Simulation summary

ordered In0.25Ga0.25Al0.5N [C2/m, no. 12]; DFT-HSE06; electron band mass: 0.33 m₀
C14H4S12 [P-1, no. 2]; PBEsol+D3(BJ); electron band mass: 2.47 m₀
ordered Mg0.5Cd0.25Zn0.25S [P3m1, no. 156]; DFT-PBEsol; electron band mass: 0.21 m₀
Cd2Al2Te5 [P-3m1]; r²SCAN+D3(BJ); electron band mass: 0.26 m₀
InGaZnO4 [R3m], +1.5% biaxial strain in the (10-10) plane; PBEsol+D3; electron band mass: 0.18 m₀; vs experiment: unstrained InGaZnO4 (R-3m): electron mass = 0.2 m_e (Seebeck coefficient against carrier density)
SO3 [P-421c, no. 114], at 4 GPa; rev-vdW-DF2; electron band mass: 0.74 m₀
Cs2La2SSe3 [P3m1]; DFT-r2SCAN; electron band mass: 0.62 m₀
ZnB2O4 [I4/m, no. 87]; DFT-HSE06; electron band mass: 0.64 m₀